| formula | space group | system | functional | atomic volume [Å3/atom] | expt. |
|---|---|---|---|---|---|
| ZrMgO₃ | I4/mcm, #140 | - | SevenNet-0 (machine-learned potential) | 12.9 | - |
| norsethite MgBaC₂O₆ | R-3m, #166 | - | PET-OMAD-S (machine-learned potential) | 12.1 | volume = 12.21 Å³/atom (diffraction) |
| Ga3As2Sb | Cm | -1.6% uniaxial strain along [001] | GGA-PBE | 25.7 | - |
| MnFe₃Tb₂Ge₄ | P-4m2, #115 | - | GGA-PBE | 16.4 | - |